Computed values

ZnN2O6 (Pa-3), -2.4% uniaxial strain along [110]
functional: HSE06@PBE
computed minimum vertical band gap: 5.534 eV

Ti6In2N (P4/mmm, No. 123)
functional: LAK
D(E) averaged from about 0.2 eV below to about 0.2 eV above EF: 1.093 states/eV per atom

BaCeFe2O6 (P4/mmm)
functional: r2SCAN meta-GGA
D(E) averaged from about 0.2 eV below to about 0.2 eV above EF: 0.513 states/eV per atom
spin polarisation in the vicinity of the Fermi level: 30.98 %

CrAu2Ni (I-4m2), -2.4% uniaxial strain along [110]
functional: DFT (PBEsol)
D(E) averaged from about 0.4 eV below to about 0.4 eV above EF: 0.877 states/eV per atom
maximum site-projected spin moment: 3.131 Bohr magnetons
E_strained − E_unstrained: 6.312 meV atom⁻¹
σ_uniaxial (tensile > 0): -6.052 GPa

C40 vanadium disilicide (P6422, No. 181)
functional: MACE-MPA-0 (machine-learned potential)
mean atomic volume: 13 Å^3/atom
experimental value: volume = 12.82 Å³/atom (diffraction)

Ag3Cd2AsO6 (C2/m, No. 12)
functional: MACE-MPA-0 (machine-learned potential)
mean atomic volume: 15 Å^3/atom

Ba5Hf4O13 (I4/mmm, No. 139), -2% uniaxial strain along [001]
functional: r2SCAN meta-GGA
length of lattice vector a: 4.180 Å
cell parameter along the c axis: 37.66 Å
volumetric mass density: 8.118 g/cm³
average nearest-neighbor distance: 2.228 Å
shortest Hf–neighbor distance in the first coordination shell: 2.044 Å
maximum first-shell bond length around hafnium: 2.090 Å

Cu2ZnSnSe4 (I-42m)
functional: DFT (PBEsol)
mean atomic volume: 23 Å^3/atom
experimental value: volume = 22.93 Å³/atom (diffraction)

NiPdSi2 (P4mm, No. 99)
functional: HSE06 hybrid DFT
mean atomic volume: 13 Å^3/atom

B6O (R-3m)
functional: MACE-MPA-0 (machine-learned potential)
formation enthalpy: -0.8 eV per atom

ScHfTaO6 (P-31c, No. 163)
functional: TPSS
mean atomic volume: 12 Å^3/atom

RbF5 (I41/amd)
functional: r²SCAN+D3(BJ)
effective mass of electrons: 0.49 mₑ

USAs (P4/nmm)
functional: PBEsol+SOC
remark: doubtful
D(E) averaged from about 0.2 eV below to about 0.2 eV above EF: 1.315 states/eV per atom
maximum site-projected spin moment: 1.459 Bohr magnetons
magnitude of the largest atomic orbital magnetic moment: 1.810 Bohr magnetons
experimental value: ordered moment = 1.2 μB (ZrSiS type, for U)

Sr2SnH8 (C2/m, No. 12)
functional: DFT-LDA
computed minimum vertical band gap: 2.246 eV

Co2AuSn (P4/mmm)
functional: DFT (PBEsol)
remark: without LO-TO splitting
highest Γ-point phonon frequency: 239 cm-1

CsErSe2 (R-3m), on the lattice of CsErS2
functional: HSE06 hybrid DFT
net spin moment: 0.7 μB per atom

LiCd2GaSe4 (I-4, No. 82)
functional: revM06
computed VBM–CBM gap: 3.7 eV

carbon dioxide (CO2) (P42/mnm, No. 136), at 4 GPa
functional: rev-vdW-DF2
remark: doubtful: two programs disagree under rev-vdW-DF2
effective mass of electrons: 0.82 mₑ

MnCr2SiSe6 (R3, No. 146), +2% biaxial strain in the (0001) plane, other dimensions held
functional: MS-PBEl
net spin moment: 1.1 μB per atom

LuNiGa5 (P4/mmm)
functional: SevenNet-0 (machine-learned potential)
mean atomic volume: 17 Å^3/atom

Pt (R-3m)
functional: HSE06 hybrid DFT
computed VBM–CBM gap: 0.0 eV
experimental value: Pt (phase not stated): band gap = 0 eV (a metal, no gap)

Sc2TaNbO8 (Pnc2, No. 30), at 16 GPa
functional: DFT (PBEsol)
directional harmonic mean hole mass ⟨1/mh*⟩⁻¹: 0.859 mₑ

Zr3VMoC5 (Cm, No. 8)
functional: r2SCAN meta-GGA
avg. NN distance at the Zr site (6 neighbors): 2.288 Å

Li2Ba2BiSb (Imma, No. 74), +1% biaxial strain in the (001) plane
functional: r2SCAN meta-GGA
E_strained − E_unstrained: 0.966 meV atom⁻¹
half-trace of the in-plane stress tensor (compression negative): 0.584 GPa